crystal & space group & case & method & remark & highest Γ-point phonon frequency [1/cm] & experiment \\
\hline
CaPtZn$_{2}$ & P4/mmm & - & DFT (PBEsol) & without LO-TO splitting & 262 & - \\
AlRbSe$_{2}$ & I4/mcm & - & DFT (r2SCAN) & without LO-TO splitting & 406 & - \\
Nb$_{2}$O$_{8}$SiSr & C2/m & - & HSE12s & without LO-TO splitting & 1001 & - \\
ilmenite-type NaNbO$_{3}$ & R$\bar{3}$ & -1% biaxial strain in the (0001) plane & DFT (r2SCAN) & without LO-TO splitting & 804 & - \\
α-O$_{5}$V$_{2}$ & Pmmn & +3% uniaxial strain along [010] & DFT (r2SCAN) & without LO-TO splitting & 1037 & unstrained O5V2 (layered O5V2 (PDF 41-1426), Pmmn): highest zone-centre phonon 996 cm⁻¹ (powder, operando Raman spectroscopy) \\
YAgO2 & P63/mmc & - & DFT (r2SCAN) & without LO-TO splitting & 650 & - \\
HfPbS$_{3}$Te & P3m1 & - & rVV10 & without LO-TO splitting & 306 & - \\
IO$_{6}$ScSn & P312 & - & WC & doubtful: it relaxed to a cell whose proportions differ from the given one's by over 8%; without LO-TO splitting & 620 & - \\